{"formula": "TiCrAlC", "sg": "P-3m1", "case": "+2% biaxial strain in the (0001) plane", "xc": "WC", "electronic DOS in a window of about ±0.2 eV centered on the Fermi energy [states/eV per atom]": 0.461, "energy relative to the unstrained structure [meV atom⁻¹]": 10.36, "average in-plane stress (tensile positive) [GPa]": 6.606}
{"formula": "SrCa2F6", "sg": "I4/mmm", "case": "+2% biaxial strain in the (001) plane", "xc": "DFT-PBE", "out-of-plane strain ε_⊥ for the (001) orientation [%]": -1.060}
{"formula": "CrF3", "sg": "R-3c", "case": "+3.6% biaxial strain in the (0001) plane, other dimensions held", "xc": "PBEsol+U", "largest on-site spin moment [Bohr magnetons]": 2.862, "lab value": "unstrained CrF3 (R-3c): ordered moment 3 μB (for Cr, 4.2 K)"}
{"formula": "CaPbTi2O6", "sg": "P4mm", "xc": "SCAN", "theoretical direct band gap [eV]": 2.727}
{"formula": "Mg5Zn2O7", "sg": "Immm", "xc": "vdW-DF-cx", "hole eff. mass (directional harmonic avg.) [m_0]": 1.610}
{"formula": "TiPtSi", "sg": "Pnma", "xc": "WC", "average volume per atom [Å³ per atom]": 14.7}
{"formula": "IrMoO5", "sg": "Amm2", "case": "+0.8% biaxial strain in the (001) plane", "xc": "DFT-PBEsol", "length of lattice vector a [Å]": 3.785, "cell length b [Å]": 3.936, "c-axis length [Å]": 12.30, "theoretical density [g/cm³]": 6.674, "average nearest-neighbour interatomic distance [Å]": 1.892, "smallest first-neighbour distance of iridium [Å]": 1.892}
{"formula": "CuGaW2O8", "sg": "P2", "case": "+0.5% biaxial strain in the (010) plane", "xc": "DFT-PBE", "energy relative to the unstrained structure [meV atom⁻¹]": 0.355, "average in-plane stress (tensile positive) [GPa]": 1.276}
{"formula": "CaTiO3", "sg": "R3m", "xc": "DFT-PBE", "average volume per atom [Å³ per atom]": 12.0, "lab value": "CaTiO3 (Pnma): volume 11.18 Å³/atom (298 K, diffraction)"}
{"formula": "HfSi3O8", "sg": "P2", "case": "+0.75% biaxial strain in the (001) plane", "xc": "DFT-PBE", "energy relative to the unstrained structure [meV atom⁻¹]": 1.393, "average in-plane stress (tensile positive) [GPa]": 3.672}
{"formula": "D022 MoAl3", "xc": "DFT-PBE", "electronic DOS in a window of about ±0.2 eV centered on the Fermi energy [states/eV per atom]": 0.788, "average electron speed at the Fermi level [10⁵ m/s]": 2.997}
{"formula": "MoSeTe", "sg": "P-6m2", "case": "+3.6% biaxial strain in the (0001) plane, other dimensions held", "xc": "HSE06@PBE", "remark": "doubtful: the step to a band edge, which was taken from another method's bands, may not hold here", "theoretical direct band gap [eV]": 0.786}
{"formula": "BaTeF6", "sg": "Fdd2", "case": "+2% uniaxial strain along [010], other dimensions held", "xc": "optB88-vdW", "theoretical direct band gap [eV]": 5.279}
{"formula": "ZnCdCl4", "case": "freestanding sheet", "xc": "DFT-r2SCAN", "theoretical VBM–CBM gap [eV]": 4.90}
{"formula": "TiSiN2O", "sg": "Cc", "case": "-1% uniaxial strain along [001]", "xc": "SevenNet-0 (machine-learned potential)", "average volume per atom [Å³ per atom]": 14.4}
{"formula": "CuPt-ordered In2PAs", "sg": "R3m", "xc": "PBE+SOC", "average volume per atom [Å³ per atom]": 28.0}
{"formula": "YBiO4", "sg": "I41/amd", "xc": "DFT-PBE", "theoretical direct band gap [eV]": 0.822}
{"formula": "SiC", "sg": "Pmma", "xc": "DFT-PBE", "average volume per atom [Å³ per atom]": 10.7, "lab value": "SiC (R3m): volume 10.35 Å³/atom (diffraction)"}
{"formula": "KAlZr2O6", "sg": "Amm2", "xc": "DFT-PBEsol", "electron band mass [m_0]": 0.63}
{"formula": "SnSi4C5", "sg": "R3m", "case": "+2.4% biaxial strain in the (11-20) plane", "xc": "PET-OMAD-S+D3(BJ) (machine-learned potential)", "energy relative to the unstrained structure [meV atom⁻¹]": 18.76, "average in-plane stress (tensile positive) [GPa]": 10.79}
{"formula": "InGa3TeSe3", "sg": "P3m1", "xc": "MACE-MPA-0+D3(BJ) (machine-learned potential)", "arithmetic mean of the Voigt and Reuss shear moduli [GPa]": 17.35, "Hill-averaged Young's modulus [GPa]": 43.92, "elastic stiffness constant C11 [GPa]": 68.74, "elastic stiffness constant C12 [GPa]": 22.38, "elastic stiffness constant C13 [GPa]": 13.64, "elastic stiffness constant C33 [GPa]": 50.27}
{"formula": "Lu2InGaSe6", "sg": "P-3m1", "xc": "optB88-vdW", "remark": "doubtful: the cell isn't fully relaxed", "average volume per atom [Å³ per atom]": 28.8}
{"formula": "SnGeO4", "sg": "Cmmm", "case": "-3% biaxial strain in the (010) plane", "xc": "DFT-PBE", "electron band mass [m_0]": 0.22}
{"formula": "AlB6N7", "sg": "Fmm2", "case": "at 4 GPa", "xc": "r²SCAN+D3(BJ)", "d_max from Al to its first coordination shell [Å]": 1.742, "dilatation ΔV/V [%]": -7.561}